GGA-PBEsol predicts that Ti3Nb2N5 (space group Immm) (under biaxial strain of +2% in the (001) plane) has a volume of 10.0 Å³ per atom.
GGA-PBEsol gives a sheet of CdCl2 an ionization potential of 7.93 eV.
GGA-PBE predicts that a two-dimensional structure of BGeTe has a mean distance to the nearest neighbour of 2.165 Å, a height between the outermost atoms of 7.088 Å, a lattice constant a of 3.740 Å and a mean distance from the B site to its 4 nearest neighbours of 2.296 Å.
r2SCAN meta-GGA predicts that NaSn5 (space group P-42_1m) has a density of states within about 0.4 eV of the Fermi level of 0.211 states/eV per atom.
Experimentally, SiO2 (hexagonal quartz-like) has a density of 2.65 g/cm³. GGA-PBE predicts that SiO2 (silica) (space group Pna2_1) has a lattice constant a of 5.137 Å, a lattice constant b of 7.130 Å, a lattice constant c of 5.097 Å, a density of 2.138 g/cm³, a mean distance to the nearest neighbour of 1.625 Å and a shortest distance from O to its first shell of neighbours of 1.625 Å.
GGA-PBEsol gives pyrite-type cadmium peroxide a lowest optical phonon at the zone centre (negative if imaginary) of 79.94 cm⁻¹, a mean electronic relative permittivity of 4.545, a long-wavelength refractive index (mean over directions) of 2.132 and a birefringence (extraordinary less ordinary index) of 0.000.
DFT-LDA predicts that Pb2TiHfO6 (space group P4/mmm) (remark: doubtful) has a mean electron mass of 0.69 electron masses.
GGA-PBE gives B2AlP2As (space group P3m1) a theoretical band gap of 0.57 eV.
r2SCAN meta-GGA predicts that LiPdAl2 (space group Fm-3m) (remark: without LO-TO splitting) has a top optical phonon of 442 cm⁻¹.
In the lab, TaC (Fm-3m) shows a volume of 11.04 Å³/atom (diffraction). GGA-PBEsol gives rock-salt TaC (space group Fm-3m) a volume of 10.9 Å³ per atom.
Measurements on TaO2 (tetragonal, P42/mnm) at ambient pressure find a = 4.709, c = 3.065 Å and a density of 10 g/cm³ (298 K). GGA-PBEsol predicts that rutile tantalum dioxide (space group P4_2/mnm) (6 GPa) has a lattice constant a of 4.917 Å, a lattice constant c of 2.835 Å, a density of 10.32 g/cm³, a mean distance to the nearest neighbour of 1.993 Å and a mean distance from the Ta site to its 6 nearest neighbours of 2.032 Å.
GGA-PBEsol predicts that PbCaSb4O12 (space group P-31m) has an energy of formation of -1.76 eV per atom.
MS2 gives TiNbC2 (space group P4/mmm) a density of states within about 0.4 eV of the Fermi level of 0.310 states/eV per atom.
CHGNet 0.3.0 (machine-learned potential) gives B2 RuAl (space group Pm-3m) (+1% biaxial strain in the (111) plane) an energy relative to the unstrained cell of 1.670 meV/atom and a mean in-plane stress, positive in tension of 2.055 GPa.
SevenNet-l3i5 (machine-learned potential) gives Sr2RuPbO6 (space group P4/mmm) a shear modulus (Hill average) of 55.74 GPa, a Young's modulus (Hill average) of 145.2 GPa, an elastic constant C11 of 248.0 GPa, an elastic constant C12 of 69.64 GPa, an elastic constant C13 of 62.59 GPa and an elastic constant C33 of 219.0 GPa.
PET-OMat-S (machine-learned potential) gives GdCo2Ge2 (space group I4/mmm) a volume of 16.2 Å³ per atom.
MACE-MPA-0 (machine-learned potential) gives InAlPAs (space group R3m) an energy of formation of -0.38 eV per atom.
r2SCAN meta-GGA gives ZnGeN2 (zinc germanium nitride) (space group P3m1) (remark: doubtful: it includes the strain energy of another functional's geometry) an energy relative to the Pna21 structure of 209.8 meV/atom.
GGA-PBEsol gives Ga2AlPAs2 (space group I-4m2) (under biaxial strain of -3.6% in the (100) plane) (remark: without LO-TO splitting) a top optical phonon of 402 cm⁻¹.
SCAN predicts that B2NAs (space group R3m) (remark: doubtful: it includes the strain energy of another functional's geometry) has an energy of formation of 0.05 eV per atom.
r2SCAN meta-GGA gives ordered AlP0.75As0.25 (space group R3m) (remark: doubtful: it includes the strain energy of another functional's geometry) an energy of formation of -0.71 eV per atom.
Experimentally, CdSc2S4 (spinel, Fd-3m) has a band gap of 2.3 eV. GGA-PBE predicts that CdSc2S4 (space group C2) has a theoretical band gap of 2.33 eV.
GGA-PBEsol gives CoCuTe4 (space group P2_1/c) a volume of 21.4 Å³ per atom.
GGA-PBE predicts that Ca3Zn6As3BiP2 (space group P31m) (+1.6% uniaxial strain along [11-20]) has a mean transverse strain of -0.361 %.